Computed values

Calculations on cadmium ferrite (CdFe2O4) (Imma) with SevenNet-l3i5 (machine-learned potential) (remark: without LO-TO splitting) yield a highest zone-center phonon frequency of 638 cm-1. In experiments on CdFe2O4 (Fd-3m), the highest zone-centre phonon is 644 cm⁻¹ (powder, Raman).
With SevenNet-0 (machine-learned potential), we obtain for CoCu (C2) (remark: without LO-TO splitting) a highest zone-center phonon frequency of 253 cm-1.
Calculations on CoPd5C2 (C2) with MACE-MPA-0 (machine-learned potential) (remark: without LO-TO splitting) yield a highest zone-center phonon frequency of 442 cm-1.
Calculations on Ru3MoN2 (P3m1) with PET-MAD-S 1.6 (machine-learned potential) (remark: without LO-TO splitting) yield a highest zone-center phonon frequency of 582 cm-1.
With DFT (PBEsol), we obtain for trimanganese silicide (Mn3Si) (Pm-3n) (remark: without LO-TO splitting) a highest zone-center phonon frequency of 404 cm-1.
Calculations on Co2Al (P63/mmc) with EAM (force field) (remark: without LO-TO splitting) yield a highest zone-center phonon frequency of 345 cm-1.
With PET-OMat-S (machine-learned potential), we obtain for Fe3Se2 (Cmcm) (remark: without LO-TO splitting) a highest zone-center phonon frequency of 236 cm-1.
Calculations on Ba2TcO4 (I4/mmm) with MACE-MPA-0 (machine-learned potential) (remark: without LO-TO splitting) yield a highest zone-center phonon frequency of 464 cm-1.
Calculations on TaWCo6 (I4mm) with SevenNet-0 (machine-learned potential) (remark: without LO-TO splitting) yield a highest zone-center phonon frequency of 230 cm-1.
Calculations on CaPb3 (Pm-3m) (-2% (001) biaxial strain) with PET-OMat-S (machine-learned potential) (remark: without LO-TO splitting) yield a highest zone-center phonon frequency of 147 cm-1.
With DFT (PBEsol), we obtain for TiSiO4 (Pmmm) (-2% biaxial strain in the (001) plane) (remark: without LO-TO splitting) a highest zone-center phonon frequency of 924 cm-1.
Calculations on MoWIr4Al2 (P4/mmm) with PET-OMat-S (machine-learned potential) (remark: without LO-TO splitting) yield a highest zone-center phonon frequency of 363 cm-1.